First-principles data

crystal	space group	method	remark	ω_max(Γ) [cm^-1]	measured
GaAs	-	HSE06+D3	without LO-TO splitting	280	highest zone-centre phonon 267.5 cm⁻¹ (zone-centre TO phonon)
CuAlSi2P4	I-42m	HSE06+D3	without LO-TO splitting	542	-
CrTaO₄	P4̄2₁m	PBEsol+U	without LO-TO splitting	846	-
monoclinic BaCO3	P21/m	HSE06	without LO-TO splitting	1485	BaCO3 (Pnma): highest zone-centre phonon 1520 cm⁻¹ (unpolarised Raman)
CaSi(BO3)2	R-3	r2SCAN	without LO-TO splitting	1269	-
Ca7Si16O39	R-3	r2SCAN	without LO-TO splitting	1241	-
ScGaO₃	R3c	r2SCAN	without LO-TO splitting	664	-
MgAl₂TiN₄	Pmn2₁	r2SCAN	without LO-TO splitting	803	-